{"compound": "Mn3Co3Sn2", "space_group": "P-4m2", "method": "PBEsol", "atomic volume [Å³/atom]": 13}
{"compound": "ordered CdS0.6Te0.4", "space_group": "R3m", "method": "PET-OMat-S (machine-learned potential)", "atomic volume [Å³/atom]": 30}
{"compound": "AgZn2GaS4 (silver zinc gallium sulfide)", "space_group": "Pmn21", "method": "PBEsol", "atomic volume [Å³/atom]": 20}
{"compound": "double perovskite Ba2YBiO6", "space_group": "Fm-3m", "method": "PBEsol", "atomic volume [Å³/atom]": 16, "experimental value": "volume 15.73 Å³/atom (diffraction)"}
{"compound": "ordered Ge0.75Si0.25", "space_group": "P3m1", "method": "optB86b-vdW", "atomic volume [Å³/atom]": 23}
{"compound": "c-boron phosphide", "method": "r2SCAN", "atomic volume [Å³/atom]": 12, "experimental value": "volume 11.68 Å³/atom (diffraction)"}
{"compound": "ordered Ge0.75Si1.25C", "space_group": "P3m1", "method": "LDA", "atomic volume [Å³/atom]": 14}
{"compound": "GePb2C2", "space_group": "R3m", "system": "at 6 GPa", "method": "rVV10", "atomic volume [Å³/atom]": 20}
{"compound": "Ta2NbGe6 (tantalum niobium germanide)", "space_group": "C222", "method": "PBEsol", "atomic volume [Å³/atom]": 16}
{"compound": "SnGe3S4", "space_group": "C2/m", "system": "-3% biaxial strain in the (001) plane", "method": "PET-OMat-S (machine-learned potential)", "atomic volume [Å³/atom]": 21}
{"compound": "vanadium monoselenide", "space_group": "Cmcm", "method": "PBEsol", "atomic volume [Å³/atom]": 17, "experimental value": "VSe (P63/mmc): volume 16.59 Å³/atom (diffraction)"}
{"compound": "cubic Laves phase ZrV2", "system": "+0.5% equibiaxial strain in (110)", "method": "PBEsol", "atomic volume [Å³/atom]": 16, "experimental value": "unstrained ZrV2 (Fd-3m): volume 17.01 Å³/atom (diffraction)"}